{"compound": "CaPdAlSi₂(100)", "space_group": "No. 119", "system": "slab thickness = 4.1 Å", "method": "DFT (PBEsol)", "calculated energy band gap [eV]": 0.00}
{"compound": "BaPdInSn2", "system": "(100) film, about 10 Å thick (on the ordered crystal's own axes)", "method": "optPBE-vdW", "density of states N(E) averaged over approximately EF ± 0.2 eV [states/eV per atom]": 0.611}
{"compound": "Np₂Rh₂In", "space_group": "No. 127", "method": "DFT (PBEsol)", "mean atomic volume [A^3/atom]": 19.9}
{"compound": "Zr₂Nb", "system": "(100) surface slab, thickness ~8 Å, V replacing the outermost Nb atoms", "method": "hybrid DFT (HSE06)", "work function φ [eV]": 3.24}
{"compound": "Sr₁₂Si₃GeO₄", "space_group": "No. 6", "method": "MACE-MPA-0 (machine-learned potential)", "modulus of rigidity (Hill average) [GPa]": 33.00, "isotropic Young's modulus in the Voigt–Reuss–Hill (VRH) scheme [GPa]": 80.82, "max. Γ phonon freq. (computed cell) [cm-1]": 319.0, "formation energy referenced to the Pnma phases of Sr₃SiO and Sr₃GeO [meV/atom]": -1.490, "ν (Hill average)": 0.225, "isotropic aggregate VP [km/s]": 4.753}
{"compound": "LaCr₄Se₈", "space_group": "No. 166", "system": "vanadium substitutional on Cr (site 2 of 2), 1 of 8 replaced", "method": "PET-OMat-S (machine-learned potential)", "ΔE_sub [eV]": -0.41}
{"compound": "BiTeSeCl₄", "space_group": "No. 2", "method": "GW (G₀W₀@r²SCAN)", "calculated energy band gap [eV]": 2.66}
{"compound": "Ac2FeN3", "space_group": "Immm", "system": "Ru substituting for Fe, 1 in 6", "method": "HISS", "calculated largest spacing between adjacent energy levels near the Fermi level [eV]": 1.014, "calculated energy gap between occupied and unoccupied states [eV]": 1.014, "total spin magnetic moment of the cell [μ_B]": 2, "maximum spin magnetic moment on a single atom [μ_B]": 2.787}
{"compound": "Ti₆VRh₅", "space_group": "No. 65", "method": "r²SCAN+SOC", "calculated energy band gap [eV]": 0.00}
{"compound": "ZnO", "space_group": "P3m1", "system": "neutral O vacancy (site 2 of 5), 30-atom cell, O-rich", "method": "MACE-MPA-0 (machine-learned potential)", "formation energy E_f [eV]": 4.28}
{"compound": "La₅ZnPb₃", "space_group": "No. 193", "method": "hybrid DFT (HSE06)", "calculated energy band gap [eV]": 0.00}
{"compound": "SrPtAuAl₅(100)", "space_group": "No. 44", "system": "slab thickness = 6.2 Å", "method": "DFT (r2SCAN)", "γ_surf [J m⁻²]": 1.19}
{"compound": "CdClI", "system": "Br substitutional on Cl in a sheet, 1 of 12 replaced", "method": "HISS", "ionization potential [eV]": 7.45}
{"compound": "Ge7Si3", "space_group": "Cm", "system": "neutral Ge vacancy (site 2 of 7), 30-atom cell, Si-rich", "method": "SCAN", "remark": "doubtful: it includes the strain energy of another functional's geometry", "formation energy E_f [eV]": 3.34}
{"compound": "NaLi₃Ti₄Ir₄Sn₄", "space_group": "No. 215", "method": "DFT (PBEsol)", "heat of formation [eV per atom]": -0.61}
{"compound": "MgZn₂NiO₄", "space_group": "No. 65", "method": "DFT (r2SCAN)", "net magnetic moment μ [μB/atom]": 0.25}
{"compound": "C15 NbCr₂", "space_group": "No. 227", "system": "Na substitutional on Nb, 1 of 8 replaced", "method": "DFT-LDA", "remark": "doubtful: it includes the strain energy of another functional's geometry", "ΔE_sub [eV]": 3.39}
{"compound": "Y₆Ru₅Ag", "system": "(001) surface slab, approximately 7 Å thick, {110} in cubic notation", "method": "DFT (PBEsol)", "lattice parameter a [angstrom]": 4.798, "unit-cell edge length b [angstrom]": 6.800, "avg. NN distance rNN [angstrom]": 2.855, "out-of-plane distance between the outermost atoms [angstrom]": 5.024}
{"compound": "SiSn", "space_group": "No. 156", "system": "neutral Sn monovacancy (site 3 of 4), 32-atom cell, Sn-rich growth conditions", "method": "MACE-MPA-0 (machine-learned potential)", "formation energy E_f [eV]": 1.36}
{"compound": "InGaAl₄P₆", "space_group": "No. 1", "method": "DFT (PBEsol)", "mean electronic dielectric constant ε∞": 9.078, "mean long-wavelength refractive index": 3.013}
{"compound": "karrooite (magnesium dititanate)", "system": "Ga substitutional on Mg, 25% Ga-doped", "method": "DFT (r2SCAN)", "total spin magnetic moment of the cell [μ_B]": 1, "maximum spin magnetic moment on a single atom [μ_B]": 0.125}
{"compound": "CaCu₂S₂(11-20)", "space_group": "No. 164", "system": "slab thickness = 3.8 Å", "method": "DFT-LDA", "calculated minimum vertical band gap [eV]": 1.269}
{"compound": "CaNbO₃", "space_group": "No. 161", "system": "Ag substitutional on Ca, 1 of 6 replaced", "method": "DFT (r2SCAN)", "density of states N(E) averaged over approximately EF ± 0.4 eV [states/eV per atom]": 0.295}
{"compound": "Cu₆Zn₆In", "space_group": "No. 12", "system": "neutral In-on-Cu antisite defect (site 2 of 2), 26-atom cell, μi = μi(pure element)", "method": "rev-vdW-DF2", "remark": "doubtful: it includes the strain energy of another functional's geometry", "formation energy E_f [eV]": 1.56}
{"compound": "IrCuAl₂", "space_group": "No. 67", "system": "neutral Al-on-Cu antisite defect, supercell size: 32 atoms", "method": "HISS+SOC", "density of states N(E) averaged over approximately EF ± 0.4 eV [states/eV per atom]": 0.160}
{"compound": "MgHg₃Se₂Te₂", "space_group": "No. 35", "system": "S substitutional on Se, 1 of 8 replaced", "method": "hybrid DFT (HSE06)", "calculated largest spacing between adjacent energy levels near the Fermi level [eV]": 0.659, "calculated energy gap between occupied and unoccupied states [eV]": 0.659}
{"compound": "Rb₂AgPS₄(001)", "space_group": "No. 2", "system": "slab thickness = 10.1 Å", "method": "HSEsol", "E_vac − E_CBM [eV]": 1.36}
{"compound": "alpha-uranyl oxide", "space_group": "No. 164", "method": "HISS+SOC", "calculated minimum vertical band gap [eV]": 3.738, "expt.": "UO3 (P21): band gap = 2.17 eV (experimental value quoted from Idriss)"}
{"compound": "Sc₁₁Ti₂Cu₁₃O₂₆", "space_group": "No. 2", "system": "two solute atoms near each other", "method": "hybrid DFT (HSE06)", "calculated energy gap between occupied and unoccupied states [eV]": 2.307, "total spin magnetic moment of the cell [μ_B]": 2, "maximum spin magnetic moment on a single atom [μ_B]": 0.770}
{"compound": "B1 yttrium monosulphide", "system": "Te substitutional on S, 1 of 16 replaced", "method": "DFT (r2SCAN)", "lattice parameter a [angstrom]": 5.572, "average nearest-neighbor distance at the 6-coordinate dopant site [angstrom]": 2.962, "per-atom volume change ΔV/V0 [%]": 2.550}
{"compound": "Sc₃In₃Ga₂N₈", "space_group": "No. 12", "system": "neutral N monovacancy (site 1 of 5), 48-atom cell, μi = μi(pure element)", "method": "MACE-MPA-0 (machine-learned potential)", "formation energy E_f [eV]": 1.43}
{"compound": "Sr₄RuFeO₈", "space_group": "No. 65", "system": "neutral interstitial H, supercell size: 28 atoms", "method": "DFT (r2SCAN)", "density of states N(E) averaged over approximately EF ± 0.4 eV [states/eV per atom]": 0.174, "spin polarization P close to the Fermi level [%]": -98.78, "total spin magnetic moment of the cell [μ_B]": 15, "maximum spin magnetic moment on a single atom [μ_B]": 3.906}